With r²SCAN, we obtain for CaSn(BO3)2 in R-3 (remark: without LO-TO splitting) a highest Γ-point phonon frequency of 1241 cm-1.
Calculations on hafnon (HfSiO4) with r²SCAN (remark: without LO-TO splitting) yield a highest Γ-point phonon frequency of 1026 cm-1. In experiments on HfSiO4 (I41/amd), the highest zone-centre phonon is 1018 cm⁻¹ (Raman spectroscopy).
Calculations on rhombohedral BiSbSe2S in R3m, No. 160 with r²SCAN+rVV10 (remark: without LO-TO splitting) yield a highest Γ-point phonon frequency of 225 cm-1.
With r²SCAN+rVV10, we obtain for tetragonal SrBiO2Cl in P4/mmm, No. 123 (remark: without LO-TO splitting) a highest Γ-point phonon frequency of 522 cm-1.
Calculations on monoclinic Pb2ZrSn4F16 in C2/c, No. 15 with r²SCAN+rVV10 (remark: without LO-TO splitting) yield a highest Γ-point phonon frequency of 590 cm-1.
With r²SCAN+rVV10, we obtain for trigonal Tl2Sb2S in P31m, No. 157 (remark: without LO-TO splitting) a highest Γ-point phonon frequency of 200 cm-1.
Calculations on triclinic RhGeSi2As3 in P1, No. 1 with r²SCAN+rVV10 (remark: without LO-TO splitting) yield a highest Γ-point phonon frequency of 430 cm-1.
With r²SCAN, we obtain for monoclinic Ac2BeO4 in P21/c, No. 14 (remark: without LO-TO splitting) a highest Γ-point phonon frequency of 808 cm-1.
With r²SCAN, we obtain for rhombohedral LiBaCl3 in R-3c, No. 167 (remark: without LO-TO splitting) a highest Γ-point phonon frequency of 313 cm-1.
With r²SCAN, we obtain for tetragonal RbLi2AcF6 in P4/mmm, No. 123 (remark: without LO-TO splitting) a highest Γ-point phonon frequency of 447 cm-1.
With r²SCAN, we obtain for KC4N3 in R-3c (remark: without LO-TO splitting) a highest Γ-point phonon frequency of 2282 cm-1.
Calculations on BeTiF6 in Fm-3m with r²SCAN (remark: without LO-TO splitting) yield a highest Γ-point phonon frequency of 717 cm-1.
With r²SCAN, we obtain for monoclinic Zn(IO3)2 in P21, No. 4 (remark: without LO-TO splitting) a highest Γ-point phonon frequency of 818 cm-1.
With r²SCAN, we obtain for chalcopyrite CuAlSe2 (remark: without LO-TO splitting) a highest Γ-point phonon frequency of 367 cm-1.
With r²SCAN+rVV10, we obtain for monoclinic LuCuTe2 in P2/m, No. 10 (remark: without LO-TO splitting) a highest Γ-point phonon frequency of 176 cm-1.
Calculations on MoSI in F-43m with r²SCAN (remark: without LO-TO splitting) yield a highest Γ-point phonon frequency of 451 cm-1.